First-principles data

Crystal & Space group & Case & Functional & Atomic volume [Å^3/atom] & experiment \\
\hline
CCl$_3$F$_3$Si & C2/m & 1.5 GPa & r2SCAN+rVV10 & 18.1 & CCl3F3Si (C2/m) at ambient pressure: volume = 21.24 Å³/atom (diffraction) \\
SeSiTa$_2$Te & P3m1 & under uniaxial strain of +1% in the [1-100] direction & r2SCAN+D3(BJ) & 21.7 & - \\
Hf3Pb & Pm-3m & - & DFT (PBEsol) & 21.4 & - \\
BaAl2TiO6 & R3 & R3 order with 33% unlike pairs & HSE06 hybrid DFT & 13.8 & - \\